Calculations on CsNaI2 (P-3m1) (in the CsInI2 lattice) with DFT (PBE) (remark: without LO-TO splitting) yield a top optical phonon of 119 cm⁻¹.

With DFT (r2SCAN), we obtain for a sheet of tantalum(IV) selenide (uniaxial strain of +1.5% parallel to the shortest primitive vector, no Poisson relaxation) (remark: without LO-TO splitting) a top optical phonon of 256 cm⁻¹.

Calculations on ZrSnGe2O8 (Cmmm) with DFT (PBEsol) (remark: without LO-TO splitting) yield a top optical phonon of 785 cm⁻¹.

With DFT (PBEsol), we obtain for TlGaPAs (Pmm2, orthorhombic) (+2% [001] uniaxial strain, lateral dimensions fixed) (remark: without LO-TO splitting) a top optical phonon of 302 cm⁻¹.

Calculations on NaCu7O4 (P2/m) with MACE-MPA-0+D3(BJ) (machine-learned potential) (remark: without LO-TO splitting) yield a top optical phonon of 637 cm⁻¹.

With DFT (PBEsol), we obtain for PbZnSeTe (P3m1, trigonal) (remark: without LO-TO splitting) a top optical phonon of 194 cm⁻¹.

With PET-OMat-S+D3(BJ) (machine-learned potential), we obtain for K3HI2 (P4/mmm) (remark: without LO-TO splitting) a top optical phonon of 632 cm⁻¹.

With DFT (PBE), we obtain for a sheet of TaSnTe$_4$ (biaxially strained in plane by +3%) (remark: without LO-TO splitting) a top optical phonon of 155 cm⁻¹.

Calculations on GaAlB2As4 (Pmm2) with rVV10 (remark: without LO-TO splitting) yield a top optical phonon of 754 cm⁻¹.

With PET-OMAD-S (machine-learned potential), we obtain for Cs$_2$Ba$_2$Cl$_5$Br (Cmmm, orthorhombic) (remark: without LO-TO splitting) a top optical phonon of 225 cm⁻¹.

Calculations on titania (P3$_2$21, trigonal) with PET-OMAD-S+D3(BJ) (machine-learned potential) (remark: without LO-TO splitting) yield a top optical phonon of 979 cm⁻¹. As measured, TiO2 (rutile, P42/mnm) has a highest zone-centre phonon of 826 cm⁻¹ (Raman-active B2g mode).

Calculations on B2 cobalt monoaluminide (+1.5% axial strain in the [001] direction) with DFT (PBEsol) (remark: without LO-TO splitting) yield a top optical phonon of 339 cm⁻¹.

With DFT (PBEsol), we obtain for Ga2AlP3 (P3m1) (+2% biaxial strain in the (0001) plane, other dimensions held) (remark: without LO-TO splitting) a top optical phonon of 425 cm⁻¹.

Calculations on SnZnO$_2$ (C2/m, monoclinic) with MACE-MPA-0 (machine-learned potential) (remark: without LO-TO splitting) yield a top optical phonon of 547 cm⁻¹.

With DFT (r2SCAN), we obtain for Pb$_2$GeSiO$_8$ (Cmm2, orthorhombic) (remark: without LO-TO splitting) a top optical phonon of 785 cm⁻¹.

Calculations on TiSiN$_2$O (Cc, monoclinic) with DFT (PBE) (remark: without LO-TO splitting) yield a top optical phonon of 931 cm⁻¹.

Calculations on In$_3$AsSb$_2$ (Imm2, orthorhombic) (-0.75% axial strain in the [100] direction) with DFT (PBEsol) (remark: without LO-TO splitting) yield a top optical phonon of 209 cm⁻¹.

Calculations on ordered AlP$_{0.5}$Sb$_{0.5}$ (R3m, rhombohedral) (+1.6% (0001) biaxial strain) with DFT (PBEsol) (remark: without LO-TO splitting) yield a top optical phonon of 409 cm⁻¹.

With PET-MAD-S 1.6 (machine-learned potential), we obtain for ordered Cd$_{0.375}$Zn$_{0.625}$S (P3m1, trigonal) (remark: without LO-TO splitting) a top optical phonon of 348 cm⁻¹.

With PET-MAD-S 1.6+D3(BJ) (machine-learned potential), we obtain for trigonal tellurium (P3$_1$21, trigonal) (remark: without LO-TO splitting) a top optical phonon of 136 cm⁻¹. When it is measured, the highest zone-centre phonon is 141.2 cm⁻¹ (powder, Raman).

With DFT-LDA, we obtain for K$_2$PtSeS (Pmmm, orthorhombic) (-2.4% equibiaxial strain in (001), other strain components zero) (remark: without LO-TO splitting) a top optical phonon of 360 cm⁻¹.

With DFT-LDA, we obtain for skutterudite Ru4CeP12 (P = 8 GPa) (remark: without LO-TO splitting) a top optical phonon of 459 cm⁻¹.

Calculations on 1T-SnSe2 (P-3m1) (+4.5% shear strain between [1-100] and [11-20]) with PBE+D3 (remark: without LO-TO splitting) yield a top optical phonon of 238 cm⁻¹.

With MACE-MPA-0 (machine-learned potential), we obtain for Hf$_3$MoC$_2$N$_2$ (P4mm, tetragonal) (remark: without LO-TO splitting) a top optical phonon of 554 cm⁻¹.